crystal & space group & system & functional & cell volume per atom [Å³/atom] & experiment \\
\hline
Zr5C3Si2 & No. 166 & at 6 GPa & PET-OMat-S (machine-learned potential) & 15.1 & - \\
HfTi2Nb2N5 & No. 160 & - & MACE-MPA-0 (machine-learned potential) & 10.5 & - \\
Pt4Au3Ag2Sn3 & No. 164 & at 6 GPa & PBEsol & 16.8 & - \\
rock-salt tin monoarsenide & No. 225 & - & AM05 & 23.3 & - \\
1T-HfS2 & P-3m1 & - & PET-MAD-S 1.6+D3(BJ) (machine-learned potential) & 22.4 & - \\
AlF3 & Pm-3m & - & PBEsol & 11.7 & AlF3 (R-3c): volume 10.92 Å³/atom (diffraction) \\
Pb3SiS8 & R-3m & +1.6% biaxial strain in the (0001) plane & LDA & 23.8 & - \\
rutile NbO2 & P42/mnm & - & LDA & 11.4 & NbO2 (I41/a): volume 11.72 Å³/atom (diffraction) \\
In3BN4 & No. 156 & - & PBEsol & 13.1 & - \\
MoCo & P4/mmm & - & r2SCAN & 12.7 & - \\
TaNb2N3 & No. 71 & at 2 GPa & MACE-MPA-0 (machine-learned potential) & 11.1 & - \\
RbKCl2 & No. 123 & - & PBE+SOC & 29.8 & - \\